Q: What does PBE+D3(BJ) give for Bi$_2$Zn$_3$S$_2$Cl$_8$ (C2/m)?
A: The formation energy is -1.0 eV per atom.

Q: What does DFT (PBEsol) give for Ti$_4$ZrHfN$_6$ (C2/m) (ε = +2.4% along [001], all other strain components zero)?
A: The density of states within about 0.4 eV of the Fermi level is 0.381 states/eV per atom, the energy relative to the unstrained cell is 8.785 meV/atom and the uniaxial stress, positive in tension is 11.29 GPa.

Q: What does DFT (PBE) give for WHfO$_5$ (I4mm) (pressure: 6 GPa)?
A: The computed band gap is 1.7 eV.

Q: What does DFT (PBE) give for VTi$_2$ZrSi$_4$ (Pmm2) (pressure: 16 GPa)?
A: The density of states within about 0.2 eV of the Fermi level is 0.619 states/eV per atom.

Task: estimate the MACE-MPA-0 (machine-learned potential) result for ZrSi$_4$GeN$_8$ (I$\bar{4}$) (-0.8% equibiaxial strain in (001)).
Answer: energy relative to the unstrained cell 0.651 meV/atom and mean in-plane stress, positive in tension -1.224 GPa

Q: What does DFT (r2SCAN) give for Ge$_2$ScSbTe$_5$ (Cm)?
A: The hole mass (harmonic mean over directions) is 0.192 m_e.

Task: estimate the PET-OMAD-S (machine-learned potential) result for Ta$_2$O$_5$ (Pmmn) (remark: doubtful).
Answer: volume 14 Å³ per atom
In experiments on Ta2O5 (Pmmm), the volume is 12.73 Å³/atom (diffraction).

Task: estimate the HSE06@PBE result for AlB2N3 (Cm) (+2% uniaxial strain along [001], other dimensions held).
Answer: computed band gap 4.1 eV

Task: estimate the DFT (LDA) result for Ni4Mg3Si3 (Pm).
Answer: formation energy -0.4 eV per atom

Q: What does WC give for GaP (R$\bar{3}$m) (remark: doubtful: it includes the strain energy of another functional's geometry)?
A: The formation energy is -0.3 eV per atom.
Experiment gives GaP (F-43m) a formation enthalpy of -100 kJ/mol (298 K, thermochemical tables).

Q: What does r2SCAN+rVV10 give for SnSe (P6$_3$/mmc) (remark: doubtful: it includes the strain energy of another functional's geometry)?
A: The formation energy is -0.4 eV per atom.
In the lab, SnSe (Pnma) shows a formation enthalpy of -88.7 kJ/mol (298.15 K).

Q: What does HSE06@PBE give for MoWSTe$_3$ (P3m1)?
A: The computed smallest direct gap is 1.129 eV.

Task: estimate the DFT (r2SCAN) result for Nb$_4$AsP$_3$ (Cm) (remark: doubtful: it includes the strain energy of another functional's geometry).
Answer: energy relative to the C2 order -5.842 meV/atom

Task: estimate the DFT (r2SCAN) result for GaInS$_3$ (P6$_3$/mmc).
Answer: lattice constant a 3.966 Å, lattice constant c 15.53 Å, density 4.407 g/cm³ and mean distance to the nearest neighbour 2.457 Å

Q: What does DFT (PBEsol) give for potassium hexafluorobismuthate (P4₂/mcm) (at 8 gigapascals)?
A: The computed smallest direct gap is 3.027 eV.

Task: estimate the PET-MAD-S 1.6+D3(BJ) (machine-learned potential) result for InGa2AlSe4 (P3m1) (+1% biaxial strain in the (0001) plane).
Answer: energy relative to the unstrained cell 1.741 meV/atom and mean in-plane stress, positive in tension 1.075 GPa